First-principles data

crystal; space group; system; functional; remark; result; expt.
InAl₄P₅; I4̄m2; -; PBEsol; doubtful; effective mass of electrons 0.37 m_0; -
CaCu4In; F-43m; -1.5% uniaxial strain along [001]; PET-OMat-S (machine-learned potential); -; volume 15.8 Å^3/atom; -
Al₃P₂Sb; Cm; -; PBEsol; -; lowest optical phonon frequency at Γ (imaginary shown as negative) 51.58 cm⁻¹; -
Cs₂CaCl₄; I4/mmm; -; HSE06; -; volume 36.4 Å^3/atom; -
MgZnSn; F4̄3m; -; AM05+SOC; -; volume 21.5 Å^3/atom; -
Hg5Se3Te2; R3m; -; Stillinger-Weber (force field); -; volume 30.3 Å^3/atom; -
Ti₄ZnInO₂; P6̄m2; (101̄0) in-plane biaxial strain of -1.2%; HISS; -; "N(E) within ~0.2 eV of EF 0.414 states/eV per atom; strain energy 4.027 meV atom⁻¹; average in-plane stress (tensile positive) -4.093 GPa"; -
MnP-type NiSi; Pnma; -2% uniaxial strain along [001]; BEEF-vdW; -; volume 12.2 Å^3/atom; unstrained NiSi (Pnma): volume 12.15 Å³/atom (diffraction)
MgThI₂Br₄; C2/m; -; DD-r²SCANH; -; calculated Eg 5.34 eV; -
Zr2CoNi; P21/m; at 12 GPa; HISS; -; calculated Eg 0.00 eV; -
orthorhombic B19 TiNi; -; -; PBEsol; doubtful: it relaxed to a cell whose proportions differ from the given one's by over 8%; lowest optical phonon frequency at Γ (imaginary shown as negative) 110.3 cm⁻¹; -
Pb3Se4; Pbam; -; SevenNet-0 (machine-learned potential); without LO-TO splitting; highest-frequency Γ mode without LO–TO splitting 143 cm⁻¹; -